Calculated properties

BaCdSiTe4 (I-4)
functional: DD-RSH-CAM with spin-orbit coupling
calculated energy gap: 1.3 eV

In1 La2 (Cmmm, #65)
functional: r²SCAN
calculated energy gap: 0.0 eV

S2 Sm1 Tl1 (R-3m, #166)
functional: HSE06
remark: 4f levels left out
calculated energy gap: 2.1 eV

Fe1 Se2 Tl1 (Fdd2, #43)
functional: r2SCAN+rVV10
calculated energy gap: 0.8 eV
measured: Fe1 Se2 Tl1 (C2/m): band gap = 0.68 eV (electrical conductivity vs temperature)

Cs2 Mg1 O6 Te2 (R-3m, #166)
functional: HSE06
calculated energy gap: 5.1 eV

1T'''-MoS2 (P31m, #157)
functional: HSE06
calculated energy gap: 1.0 eV

K2LiRhH6 (P-3m1)
functional: G0W0 with spin-orbit coupling
calculated energy gap: 5.4 eV

Li1 S2 Sb1 (R-3m, #166)
functional: HSE06
calculated energy gap: 1.5 eV

Sr2AtIF2 (P4mm)
functional: HSE06
calculated energy gap: 4.6 eV

wurtzite BeS
functional: an optimally tuned hybrid
calculated energy gap: 5.4 eV
measured: BeS (F-43m): band gap = 5.5 eV

I4 Na2 Sn1 (C2/m, #12)
functional: r²SCAN
calculated energy gap: 1.9 eV

xenotime YPO4
functional: HSE06
calculated energy gap: 7.9 eV
measured: band gap = 8.1 eV

Cd5 O20 Sn1 Ti7 (P1, #1)
functional: HSE06
calculated energy gap: 1.8 eV

Br4 Cs1 H1 (C2/m, #12)
functional: HSE06
calculated energy gap: 3.4 eV

βII-Li3VO4
functional: HSE06
calculated energy gap: 5.8 eV
measured: optical gap = 3.87 eV (single crystal, UV-visible transmission edge)

B4 O7 Rb2 (Fdd2, #43)
functional: HSE06
calculated energy gap: 4.8 eV

C1 N2 Rb2 (C2/m, #12)
functional: HSE06
calculated energy gap: 4.3 eV

In2 Mg1 Te4 (I-4, #82)
functional: DD-RSH-CAM with spin-orbit coupling
calculated energy gap: 2.0 eV

Na1 Nb2 O6 Rb1 (R3m, #160)
functional: r2SCAN+rVV10
calculated energy gap: 2.8 eV

Cl2 In1 Nb1 O2 (Amm2, #38)
functional: HSE06
calculated energy gap: 2.5 eV

O12 P2 Sb2 Si1 Te1 (P21/m, #11)
functional: HSE06
calculated energy gap: 3.6 eV

delafossite LaCuO2
functional: DD-r2SCANH with spin-orbit coupling
calculated energy gap: 4.5 eV

La1 Sb1 Se1 (P4/nmm, #129)
functional: r²SCAN
calculated energy gap: 0.0 eV

As1 Au1 Si1 (Pca21, #29)
functional: HSE06
calculated energy gap: 0.0 eV